First-principles data

- PtSnS2Se2 in P3m1, No. 156, +2.4% uniaxial strain along [1-100], other dimensions held: PBE+D3(BJ) strain energy 5.260 meV atom⁻¹, applied uniaxial stress (σ > 0 for tension) 3.226 GPa
- ordered CoGe0.25Si0.75 in R3, No. 146, -2% biaxial strain in the (10-10) plane: DFT (PBEsol) strain energy 11.95 meV atom⁻¹, avg. in-plane stress (+ = tension) -8.999 GPa
- MoWNb2S8 in Pmm2, No. 25, +3% uniaxial strain along [100], other dimensions held: PBE+D3(BJ) strain energy 9.837 meV atom⁻¹, applied uniaxial stress (σ > 0 for tension) 5.680 GPa
- NiMnPb2O5 in Ima2, No. 46: PBE+U volume 14 Å3/atom
- Ag2NbZr in Amm2, No. 38: DFT (PBE) volume 19 Å3/atom
- CsCl-type SiRu in Pm-3m, No. 221: optB88-vdW longitudinal wave velocity of the polycrystalline aggregate 6.566 km/s, polycrystalline shear wave velocity 3.313 km/s, θ_D^el 472.1 K
- Pt5CoAl6 in Cmmm: PET-OMat-S (machine-learned potential) E_f -0.9 eV atom⁻¹
- Mo4S4Se3Te in P3m1, No. 156: PET-OMAD-S+D3(BJ) (machine-learned potential) compression modulus 75 GPa
- wurtzite AlN in P63mc, +0.5% biaxial strain in the (10-10) plane: GW (G₀W₀@PBE) theoretical E_gap 5.6 eV; vs experiment: unstrained AlN (P63mc): band gap = 6.28 eV
- vacancy-ordered double perovskite cesium hexachlorostannate: PW91 theoretical E_gap 2.6 eV; vs experiment: optical gap = 4.53 eV (powder, diffuse reflectance)
- rock salt silver iodide: GLLB-SC electron effective mass m* 0.27 mₑ; vs experiment: AgI (phase not stated): electron mass = 0.53 m_e (weighted average over directions)
- Zn5Mg2O7 in R3m, No. 160, +1% biaxial strain in the (10-10) plane: MACE-MPA-0+D3(BJ) (machine-learned potential) strain energy 1.429 meV atom⁻¹, avg. in-plane stress (+ = tension) 1.890 GPa
- GeSiCSn in Pmn21, No. 31, -2% uniaxial strain along [001]: DFT-LDA (remark: doubtful: the gap is so narrow that the bands may be crossed or inverted) theoretical E_gap 0.1 eV
- ordered Cd0.5Zn0.5O in P3m1, No. 156, -1.5% biaxial strain in the (0001) plane: DFT (PBEsol) strain perpendicular to the (0001) plane 1.434 %
- ZnVO3 in Cmcm: vdW-DF (remark: doubtful: it includes the strain energy of another functional's geometry) E_f -2.3 eV atom⁻¹
- t-hafnium oxide, -2% biaxial strain in the (110) plane: GW (G₀W₀@PBE) theoretical E_g^dir 6.226 eV; vs experiment: unstrained HfO2 (phase not stated): smallest direct gap = 5.9 eV
- SnSi5C4Ge2 in P3m1, No. 156: PET-OMat-S (machine-learned potential) min. optical phonon freq. at Γ (imag. as negative) 48.75 cm⁻¹
- Al4P3As in Amm2, +2.4% uniaxial strain along [010], other dimensions held: GFN1-xTB (tight binding) strain energy 4.485 meV atom⁻¹, applied uniaxial stress (σ > 0 for tension) 2.656 GPa
- orthorhombic silicon disulfide, -1.5% uniaxial strain along [010]: PET-MAD-S 1.6+D3(BJ) (machine-learned potential) strain energy 0.123 meV atom⁻¹, applied uniaxial stress (σ > 0 for tension) -0.090 GPa
- Al2NiCo in P4/mmm, No. 123, +1.5% shear strain between [100] and [001]: MEAM (force field) strain energy 1.033 meV atom⁻¹, shearing stress (τ) 1.861 GPa
- VMoCo2As4 in P-6m2, No. 187: PET-OMat-S (machine-learned potential) C44 106.8 GPa
- VInS2Se2 in P3m1, No. 156: DFT-LDA DOS within ~0.2 eV of E_F 0.734 states/eV per atom, spin polarization near E_F -25.19 %, largest single-site spin moment (m_max) 0.622 μB
- Al2GaP3 in P3m1, No. 156, -2.4% biaxial strain in the (0001) plane: r2SCAN meta-GGA ε_s 10
- WO2F2 in Pmc21, -1% biaxial strain in the (100) plane: rev-vdW-DF2 (remark: doubtful) electron effective mass m* 0.68 mₑ